Simulation summary

According to r2SCAN meta-GGA, Cr3Rh7 [C2/m] (remark: not the ground state) has a magnetic moment of 0.60 μB/atom. At the BEEF-vdW level, Ni7Li3 [C2/m, #12] shows a magnetic moment of 0.32 μB/atom. According to HISS, MnPt3Ni12 [P4/mmm, #123] (remark: doubtful: the run may have ended in a false, metastable or unconverged electronic or spin state) has a magnetic moment of 0.90 μB/atom. According to DFT (PBEsol), Mn4Ru3Al [Immm, #71] (remark: doubtful) has a magnetic moment of 1.01 μB/atom. According to r2SCAN meta-GGA, Na3Mn2BiO6 [C2, #5] (+2.25% biaxial strain in the (001) plane) has a magnetic moment of 0.00 μB/atom. According to HSE06 hybrid DFT, FeCo4Ni8 [C2/m, #12] has a magnetic moment of 1.31 μB/atom. According to HSE06 hybrid DFT, PbCrF6 [R-3] has a magnetic moment of 0.25 μB/atom. At the DFT (PBEsol) level, Mn2TaNbO8 [P2, #3] shows a magnetic moment of 0.67 μB/atom. According to DFT (PBEsol), Cr2Fe3Co2 [Cm] has a magnetic moment of 1.05 μB/atom. At the r2SCAN meta-GGA level, URh2Ge2 [I4/mmm, #139] (+2.4% uniaxial strain along [100], other dimensions held) shows a magnetic moment of 0.04 μB/atom. According to r2SCAN meta-GGA, CrRh3 [Pm-3m] (-1% biaxial strain in the (001) plane) has a magnetic moment of 0.43 μB/atom. At the TM level, CoPt7 [Fm-3m] (spins ferromagnetic) (remark: doubtful) shows a magnetic moment of 0.48 μB/atom. At the PBEsol+SOC level, RuInF6 [R-3m, #166] (remark: not the ground state) shows a magnetic moment of 0.37 μB/atom. At the mBEEF level, FeCu2Pt2Pd4 [Imm2] shows a magnetic moment of 0.51 μB/atom. At the r2SCAN meta-GGA level, Fe2ZrSn2 [I4/mmm, #139] shows a magnetic moment of 1.10 μB/atom. According to r2SCAN-L, TiMn2S6 [C2/m] (at 4 GPa) has a magnetic moment of 0.62 μB/atom. According to HSE06 hybrid DFT, Sr2FeTaO6 [P4/mmm, #123] (+1% biaxial strain in the (001) plane) has a magnetic moment of 0.50 μB/atom. At the DFT (PBEsol) level, ZnV2O4 [I41/amd, #141] (+1% biaxial strain in the (001) plane) shows a magnetic moment of 0.00 μB/atom. According to DFT (PBEsol), NaMnAs [P4/nmm, #129] (at 4.5 GPa) has a magnetic moment of 0.50 μB/atom. At the DFT (PBEsol) level, Rb3ErV2O8 [P-3m1, #164] (+1.2% biaxial strain in the (11-20) plane) (remark: not the ground state) shows a magnetic moment of 0.21 μB/atom. At the DFT (PBEsol) level, Mn2FeCo4Ni5 [Pmm2, #25] (-1.5% biaxial strain in the (001) plane) shows a magnetic moment of 1.21 μB/atom. According to r2SCAN meta-GGA, B2 uranium monoantimonide has a magnetic moment of 1.51 μB/atom. At the DFT (PBEsol) level, NpCuNO [P4/nmm] shows a magnetic moment of 0.75 μB/atom. According to OFR2, Pd3FePt4 [P4/mmm] (on the lattice of Mn3FePt4) has a magnetic moment of 0.51 μB/atom. According to HSE06 hybrid DFT, MnIr2Sn [Fm-3m, #225] has a magnetic moment of 1.26 μB/atom. At the HISS level, URhAl [P-62m, #189] (+1.5% uniaxial strain along [0001]) shows a magnetic moment of 0.74 μB/atom. Experimentally, unstrained URhAl (P-62m) has a saturation moment per atom of 0.35 μB (single crystal, 2 K, SQUID magnetometry). According to WC, B2 cobalt monosilicide (-4.5% biaxial strain in the (001) plane, other dimensions held) has a magnetic moment of 0.20 μB/atom. At the HSE06+D3(BJ) level, C14H22CuN4 [P-1, #2] (remark: doubtful: the cell isn't fully relaxed) shows a magnetic moment of 0.02 μB/atom. At the r2SCAN-L level, Fe5Ir [Cmmm, #65] shows a magnetic moment of 2.27 μB/atom. According to DFT-LDA, UFe4Al8 [I4/mmm, #139] has a magnetic moment of 0.42 μB/atom. At the DFT (PBEsol) level, Ni3Pd [Imm2, #44] shows a magnetic moment of 0.56 μB/atom. Experimentally, Ni0.75Pd0.25 (alloy, Fm-3m) has a saturation moment per atom of 0.59 μB. At the r2SCAN meta-GGA level, Ti2Fe2Rh2ZnAl [P-4m2, #115] (remark: doubtful) shows a magnetic moment of 0.11 μB/atom.